DFT results

CuGa2AsTe2, (100) surface slab, slab thickness of about 10 Å, indexed in the ordered cell, As atoms nearest the surface replaced with Sb by HSE06 → theoretical electronic band gap 0.38 eV
(110) orthorhombic CaPtAs surface in Pmc2_1, orthorhombic, t_film = 11.7 Å by r2SCAN → theoretical electronic band gap 0.28 eV; vs experimental value: bulk CaPtAs (I41md): band gap = 0 eV (a metal, no gap)
AgInSe2, (11-20) film, about 9 Å thick (on the ordered crystal's own axes), with S for the outermost Se by HSE06 → theoretical electronic band gap 1.48 eV
monoclinic SnGe in C2/m, monoclinic by PBEsol+SOC → theoretical electronic band gap 0.00 eV
(010) monoclinic AgZnGaS3 surface in Cm, monoclinic, t_film = 7.6 Å by HSE06 → theoretical electronic band gap 3.06 eV
MgPbSnSe3 in P3m1, (11-20) surface, 10.3 Å film by PBEsol → theoretical electronic band gap 0.50 eV
Ru3CoNi2 in Cm, (010) surface, 5.2 Å film by BEEF-vdW → theoretical electronic band gap 0.00 eV
Ta2Mo3 in R-3m, (0001) surface, 9.3 Å film by HSE06 → theoretical electronic band gap 0.00 eV
(100) tetragonal Ti4Fe surface in I4/m, tetragonal, t_film = 10.6 Å by PBEsol → theoretical electronic band gap 0.00 eV
(110) tetragonal Zr5Ti4Ir4 surface in I4/m, tetragonal, t_film = 7.5 Å by HSE12 → theoretical electronic band gap 0.00 eV
monoclinic PtPdV6Si4 in Pm, monoclinic by HSE06 → theoretical electronic band gap 0.00 eV
monoclinic Sr2IrAuIn4 in Pm, monoclinic by HSE06 → theoretical electronic band gap 0.00 eV
monoclinic Hf4Ta2NbC7 in C2/m, monoclinic by PBEsol → theoretical electronic band gap 0.00 eV
TaAu2Cu, (110) surface slab, around 8 angstroms thick, outermost gold swapped out for palladium by HISS+SOC → theoretical electronic band gap 0.00 eV
(110) tetragonal Ba3ZnN2O surface in P4/mmm, tetragonal, t_film = 14.4 Å by HSE06 → theoretical electronic band gap 1.26 eV
δ-Pd2Al3 in P-3m1, trigonal by r²SCAN+SOC → theoretical electronic band gap 0.00 eV
(11-20) rhombohedral Hf3C2 surface in R-3m, rhombohedral, t_film = 9.8 Å by HSE06 → theoretical electronic band gap 0.00 eV
TiPt2Zn2 in C2/m, (001) surface, 13.3 Å film by LDA → theoretical electronic band gap 0.00 eV
tetragonal NiMoB in P4/nbm, tetragonal by HISS → theoretical electronic band gap 0.00 eV
triclinic Li3Hg2In3Se3S5 in P1, triclinic by HISS → theoretical electronic band gap 2.55 eV
orthorhombic Ti3B4 in Immm, orthorhombic by MS-B86bl → theoretical electronic band gap 0.00 eV
(001) orthorhombic ZrPtPd2 surface in Cmcm, orthorhombic, t_film = 9.2 Å by SOGGA → theoretical electronic band gap 0.00 eV
Hf2TiCrC4 in C2/m, (010) surface, 4.7 Å film by r2SCAN → theoretical electronic band gap 0.00 eV
monoclinic CoCrP2 in P2_1/m, monoclinic by HSE06 → theoretical electronic band gap 0.00 eV